Computed values

We ran r²SCAN+rVV10 on Ge₂PtS₆ (space group C2/m) and found that its volume is 19.7 Å³ per atom. We ran PBEsol on TaMnRu₂ (space group P4/mmm) and found that its bulk modulus is 254 GPa. When CaBe₂P₂ (space group P-3m1) is calculated with BEEF-vdW, the calculated smallest direct gap is 1.544 eV. When Na₄Mg₂Zn₂Sb₃As (space group Fmm2) is calculated with PET-OMAD-S (machine-learned potential), the energy of formation is -0.30 eV per atom. We ran r2SCAN on LaAgO₃ (space group Ama2) and found that its highest zone-centre vibration of the computed cell is 617.0 cm⁻¹. When Ga3P2As (space group C222) is calculated with HSE06, the calculated smallest direct gap is 2.127 eV. We ran r2SCAN on KLi₂As (space group R3m) and found that its calculated band gap is 0.60 eV. We ran r2SCAN on Ti₂Ni (space group I4/mmm) (fixed Ti₂Pd cell) and found that its density of states within about 0.2 eV of the Fermi level is 0.812 states/eV per atom and its mean Fermi velocity is 3.380 10⁵ m/s. When NbRu₃Si₂ (space group P4/mmm) is calculated with TPSS, the calculated band gap is 0.00 eV. We ran PBEsol on Ba₂PtO₄ (space group Cmmm) and found that its volume is 19.3 Å³ per atom. We ran r2SCAN on Sr₃AsSb (space group Pmmn) (remark: without LO-TO splitting) and found that its top optical phonon is 168 cm⁻¹. We ran PBEsol+DMFT on Pd₄AuIn (space group C2/m) (P = 9 GPa) and found that its largest lasting moment of a d shell in the paramagnet is 0.018 μB, its largest instantaneous moment of a d shell is 0.659 μB and its mass enhancement of the quasiparticles is 1.040. When CaNiF₆ (space group R-3) (+3% strain applied along the [1-100] axis) is calculated with HSE06, the calculated smallest direct gap is 4.391 eV. When Ba2Au3Ga (space group Pmm2) is calculated with r²SCAN+rVV10, the density of states within about 0.2 eV of the Fermi level is 0.548 states/eV per atom. When TaNO (space group I4₁md) ((001) biaxial strain, ε = -1.5%) is calculated with PBEsol, the static permittivity is 30.0. We ran evGW@r²SCAN on Li₂HgBr₂I₂ (space group P1) and found that its calculated band gap is 4.96 eV. When AlB₂N₂P (space group I-4m2) (P = 5 GPa) is calculated with DD-r²SCANH, the calculated smallest direct gap is 2.459 eV. When Sn3As2Se3S3 (space group P1) is calculated with r2SCAN, the volume is 27.2 Å³ per atom. When NaKTe (space group F-43m) is calculated with AM05, the bulk modulus is 14 GPa. We ran WC on Ni₃Ag (space group Pm-3m) (fixed Ni₃In cell) and found that its density of states within about 0.2 eV of the Fermi level is 1.460 states/eV per atom, its mean Fermi velocity is 2.350 10⁵ m/s, its spin polarisation near the Fermi level is -70.84 % and its largest spin moment on one atom is 0.545 μB. We ran LDA on PdBaAs (space group P-6m2) and found that its energy of formation is -0.94 eV per atom. When Hf3TiIr4 (space group Imm2) is calculated with PBEsol, the density of states within about 0.2 eV of the Fermi level is 0.693 states/eV per atom. We ran PBEsol on LaTiNiAs₂ (space group I-4m2) and found that its density of states within about 0.2 eV of the Fermi level is 0.957 states/eV per atom, its shear modulus (Hill average) is 40.85 GPa, its Young's modulus (Hill average) is 107.8 GPa, its elastic constant C11 is 158.9 GPa, its elastic constant C12 is 74.98 GPa and its elastic constant C13 is 79.19 GPa. When alarsite (AlAsO₄) ((0001) in-plane biaxial strain of +1.5%, no out-of-plane cell relaxation) is calculated with HSE06 (remark: without LO-TO splitting), the top optical phonon is 1049 cm⁻¹. We ran r2SCAN on In2S3 (space group Imm2) (+1% uniaxial strain along [100]) and found that its volume is 26.8 Å³ per atom. Experiment gives unstrained In2S3 (R-3c) a volume of 21.83 Å³/atom (diffraction). We ran WC on BaGa (space group Imma) and found that its density of states within about 0.2 eV of the Fermi level is 0.705 states/eV per atom and its mean Fermi velocity is 4.032 10⁵ m/s. We ran PBEsol on AgGa₅Te₈ (space group P-42m) (remark: doubtful: the gap is so narrow that the bands may be inverted) and found that its mean electron mass is 0.08 electron masses. When Pd₈CuAu (space group Cmmm) is calculated with PBEsol, the volume is 14.5 Å³ per atom. We ran r2SCAN on Mg₂Pt₄Ag₂B (space group I4/mmm) and found that its resistivity from phonons at 300 K (in the basal plane) is 9.372 μΩ cm, its resistivity from phonons at 300 K (along c) is 6.665 μΩ cm, its electron-phonon coupling constant λ is 0.211 and its electrons' mean free path at 300 K is 19.77 nm. When AgTlTe (space group P4/nmm) is calculated with r2SCAN, the mean electron mass is 0.18 electron masses. When NaSbTe2 (space group C2/m) is calculated with r²SCAN+D3(BJ) (remark: doubtful), the mean electronic relative permittivity is 13.97 and the long-wavelength refractive index (mean over directions) is 3.738. We ran PET-OMAD-S (machine-learned potential) on CaCl₂ (space group Fm-3m) and found that its volume is 24.2 Å³ per atom. Experimentally, CaCl2 (Pnnm) has a volume of 28.09 Å³/atom (diffraction).